DFT results

Eu1 P2 Zn2 in P-3m1 by DFT-r2SCAN -> cohesive energy 3.24 eV/atom
Ga2 Ge1 Na2 S6 in Fdd2, r²SCAN-relaxed geometry by HSE06 with spin-orbit coupling -> computed minimum direct band gap 3.86 eV; vs observed: band gap 3.29 eV (orthorhombic)
Ba1 Mn2 P2 in I4/mmm by r²SCANh -> bulk elastic modulus 54 GPa
rock-salt KCl in Fm-3m by BEEF-vdW -> polycrystalline shear modulus G 9.63 GPa, isotropic Young's modulus 24.3 GPa, Poisson's ratio (polycrystalline average) 0.262, C11 38.9 GPa, C12 6.1 GPa, C13 6.1 GPa; vs observed: shear modulus 9.4 GPa (sylvite, single crystal, 298 K), Young's modulus 24.1 GPa, Poisson's ratio 0.276 (rock salt, single crystal, 297 K, Hill average of single-crystal elastic constants, resonance), C11 39.8 GPa (rock-salt, single crystal, 293 K), C12 6.6 GPa (rocksalt)
Ba1 In2 La2 S7 in Pbam by DFT-r2SCAN -> ΔHf -1.83 eV/atom
B5 Ba1 K1 O9 in P2_1/c by DFT-HSE06 -> computed band gap Eg 6.68 eV
Co1 Fe2 Ga1 in F-43m by r²SCAN+D3 -> magnetization M 1.58 μB per atom; vs observed: Co1 Fe2 Ga1 (L2_1, Fm-3m): saturation moment per atom 1.27 μB
ilmenite NiTiO3 in R-3 by B3LYP (remark: in its own antiferromagnetic order) -> magnetization M 0.00 μB per atom; vs observed: saturation moment per atom 0.446 μB (in a saturating field, 1.5 K, pulsed-field magnetisation)
cubic perovskite SrTiO3 by DFT-PBEsol -> lattice parameter along the a axis 3.892 Å; vs observed: a = 3.905 Å (cubic perovskite, bulk)
Cl2 Cr1 in Pnnm by MACE-MPA-0 (a learned potential that was trained on PBE), at its own relaxed structure and not DFT's -> atomic volume 26.3 A^3/atom; vs observed: volume 23.00 Å³/atom (diffraction)
Tl in P6_3/mmc by DFT-PBE -> atomic volume 31.4 A^3/atom; vs observed: volume 28.04 Å³/atom (5 K, diffraction)
gray As in R-3m by r²SCANh (remark: it relaxed far from the starting structure) -> C33 7.3 GPa, C44 1.8 GPa, C66 49.4 GPa; vs observed: C33 59.1 GPa (α-As), C44 22.6 GPa (α-As), C66 50 GPa (single crystal, ultrasonic pulse echo)